| Crystal | Symmetry | Functional | ΔE_f [eV atom⁻¹] | measured |
|---|---|---|---|---|
| rock-salt ThN | Fm-3m | r2SCAN | -1.73 | formation enthalpy -93.5 kcal/mol (single crystal, 298 K) |
| IrGe | Pnma | r2SCAN | -0.34 | formation enthalpy -66.21 kJ/mol (direct synthesis calorimetry) |
| Pb4OF6 | P42/nmc | r2SCAN | -2.25 | - |
| BaAuBi | F-43m | r2SCAN | -0.77 | - |
| PuNi2Si2 | I4/mmm | r2SCAN | -0.74 | - |
| FeCo2Sn3 | Cmmm | r2SCAN | 0.06 | - |
| Rh6Ir3Au | P4/mmm | PBEsol | 0.01 | - |
| HoPt | Pnma | r2SCAN | -1.42 | formation enthalpy -243.5 kJ/mol (298 K, high temperature calorimetry) |
| IrSb | P63/mmc | r2SCAN | -0.23 | - |
| BaCaRh4 | F-43m | PBE | -0.21 | - |
| BaLa4Y5 | P-6m2 | PBE | 0.04 | - |
| SrNi2Ge2 | I4/mmm | r²SCAN+rVV10 | -0.53 | - |